Computed values

IrRh (P4/mmm); PET-OMAD-S (machine-learned potential); cell volume per atom 14 Å3/atom
Ti (titanium) (P6/mmm); AM05; cell volume per atom 16 Å3/atom; vs lab value: Ti (P63/mmc): volume = 17.64 Å³/atom (diffraction)
zinc-blende gallium arsenide, at 4 GPa; r²SCAN; cell volume per atom 22 Å3/atom; vs lab value: GaAs (F-43m) at ambient pressure: volume = 22.59 Å³/atom (diffraction)
VMoSi (F-43m); PET-OMat-S (machine-learned potential); cell volume per atom 17 Å3/atom
zinc-blende ZnO, +3% biaxial strain in the (111) plane; PBEsol; cell volume per atom 12 Å3/atom; vs lab value: unstrained ZnO (P63mc): volume = 11.90 Å³/atom (293 K, diffraction)
rock-salt rubidium bromide (Fm-3m); r²SCAN; cell volume per atom 42 Å3/atom; vs lab value: volume = 40.65 Å³/atom (diffraction)
rutile germanium dioxide; LDA; cell volume per atom 9 Å3/atom; vs lab value: volume = 9.26 Å³/atom (diffraction)
YRu2P2 (I4/mmm); PET-OMAD-S (machine-learned potential); cell volume per atom 15 Å3/atom